Crystal & Space group & Method & Remark & Result & measured \\
\hline
Rh$_2$Si & Pnma, #62 & LAK & - & lattice constant a 5.708 Å; lattice constant b 3.938 Å; lattice constant c 7.312 Å & a = 5.41, b = 3.93, c = 7.38 Å (X-ray diffraction, on the paper's own axes) \\
A15 Mo3Al & Pm-3n & HSEsol & - & lattice constant a 4.890 Å & a = 4.95 Å (A15) \\
Nd$_3$Ni$_{13}$B$_2$ & P6/mmm, #191 & r2SCAN+D3 & - & lattice constant a 4.967 Å; lattice constant c 10.780 Å & a = 5.026, c = 10.959 Å (298 K) \\
TiBr2 & P-3m1 & revTPSS & it relaxed far from the starting structure & lattice constant a 3.744 Å; lattice constant c 8.065 Å & a = 3.629, c = 6.492 Å (CdI2 type) \\
cubic BaSnO3 & Pm-3m & GGA-PBEsol & - & lattice constant a 4.122 Å & a = 4.116 Å (cubic) \\
grossular (Ca$_3$Al$_2$Si$_3$O$_{12}$) & - & HSE06+D3 & - & lattice constant a 11.753 Å & a = 11.85 Å (grossularite) \\
ThSi2-type BaGe$_2$ & - & r2SCAN0 & - & lattice constant a 4.803 Å; lattice constant c 14.562 Å & a = 4.755, c = 14.73 Å (alpha-ThSi2 type, high-pressure phase, X-ray diffraction) \\
Zn$_2$P$_2$S$_6$ & C2/m, #12 & OFR2 & - & lattice constant a 5.932 Å; lattice constant b 10.279 Å; lattice constant c 6.849 Å; cell angle β 106.57 degrees & a = 5.958, b = 10.325, c = 6.765 Å (monoclinic layered, single crystal, single-crystal XRD, on the paper's own axes) \\